Crystal & Space group & System & Method & Remark & Highest zone-center phonon frequency [cm-1] & expt. \\
\hline
monoclinic ordered Sn$_{0.25}$Si$_{0.75}$ & C2/m & - & PBEsol & without LO-TO splitting & 497 & - \\
In2Al2N3As & Pm & -2% biaxial strain in the (001) plane & r²SCAN & without LO-TO splitting & 669 & - \\
LuNi4Au & F-43m & - & HSE06 & without LO-TO splitting & 324 & - \\
Cu4As & I4/m & - & MACE-MPA-0 (machine-learned potential) & without LO-TO splitting & 187 & - \\
V3Pd2 & I4/mmm & on the lattice of V3Au2 & r²SCAN & without LO-TO splitting & 299 & - \\
orthorhombic NbPd & Pmma & with the lattice vectors of VPd & HSE06 & without LO-TO splitting & 315 & - \\
tetragonal aluminum sulfide (Al$_2$S$_3$) & I4$_1$md & - & r²SCAN & without LO-TO splitting & 542 & - \\
cubic Zn$_2$Si & Fm$\bar{3}$m & - & HSE06 & without LO-TO splitting & 231 & - \\
orthorhombic Ca$_2$Y$_2$AgAuTe$_6$ & Amm2 & (001) plane strained biaxially by -1% & r²SCAN & without LO-TO splitting & 180 & - \\
F & Cmce & - & HSE06+D3 & without LO-TO splitting & 1095 & - \\
Ca2Co2BSi & Immm & -3% biaxial strain in the (100) plane & r²SCAN & without LO-TO splitting & 889 & - \\
monoclinic ordered In$_{1.5}$Al$_{0.5}$S$_3$ & Cm & 6 GPa & rVV10 & without LO-TO splitting & 530 & - \\
triclinic SrAu$_2$SiSSe$_3$ & P1 & - & r²SCAN & without LO-TO splitting & 489 & - \\
rhombohedral YTlTe$_2$ & R$\bar{3}$m & - & PBEsol & without LO-TO splitting & 176 & - \\
LiTlCl2 & Cmcm & +1.5% biaxial strain in the (010) plane & PBEsol & without LO-TO splitting & 359 & - \\
trigonal PtPd$_2$ & P$\bar{3}$m1 & (0001) plane strained biaxially by +1% & PBEsol & without LO-TO splitting & 209 & - \\
tetragonal Rb$_2$NaAuO & P4/mmm & - & vdW-DF3-opt2 & doubtful; without LO-TO splitting & 411 & - \\
tetragonal Fr$_2$WOCl$_5$ & I4mm & 4 GPa & PBEsol & without LO-TO splitting & 939 & - \\
monoclinic ordered NbZr$_{0.5}$Ti$_{0.5}$S$_2$Se$_2$ & C2/m & - & r2SCAN+D3(BJ) & without LO-TO splitting & 359 & - \\
beta-molybdenum monoboride & Cmcm & - & HISS & without LO-TO splitting & 719 & - \\
orthorhombic silicon disulfide (SiS$_2$) & Pna2$_1$ & - & r2SCAN+D3(BJ) & without LO-TO splitting & 575 & SiS2 (bulk chain structure of edge-sharing tetrahedra, Ibam): highest zone-centre phonon = 630 cm⁻¹ (Raman) \\
hexagonal TiSSe & P6$_3$mc & with the lattice vectors of SnSSe & rVV10 & without LO-TO splitting & 269 & - \\
cubic aluminum antimonide (AlSb) & F$\bar{4}$3m & (001) plane strained biaxially by -1.2% & HSE06 & without LO-TO splitting & 326 & unstrained AlSb (F-43m): highest zone-centre phonon = 319 cm⁻¹ (infrared reststrahlen reflectivity) \\
rhombohedral barium titanium sulfide (BaTiS$_3$) & R$\bar{3}$c & - & PBEsol & without LO-TO splitting & 424 & BaTiS3 (hexagonal room-temperature phase, P63cm): highest zone-centre phonon = 385 cm⁻¹ (300 K, polarized Raman) \\
orthorhombic HfW$_2$NbSi$_4$ & Pmm2 & - & PET-OMat-S (machine-learned potential) & without LO-TO splitting & 404 & - \\
WSi & P4/nmm & -1% uniaxial strain along [100] & PBEsol & without LO-TO splitting & 386 & - \\
ZrWSe3Te & P3m1 & at 4 GPa & r2SCAN+rVV10 & without LO-TO splitting & 302 & - \\
monoclinic CoRu$_3$ & C2/m & - & HSE06 & without LO-TO splitting & 251 & - \\
tetragonal Ba$_2$Al & I4/mmm & - & PBEsol & without LO-TO splitting & 173 & - \\
4H-tin diselenide & - & - & r2SCAN+rVV10 & without LO-TO splitting & 258 & - \\
Ti4PdAg & Cmmm & - & r²SCAN & without LO-TO splitting & 307 & - \\
orthorhombic CdGePAs & I2$_1$2$_1$2$_1$ & - & PBEsol & without LO-TO splitting & 351 & - \\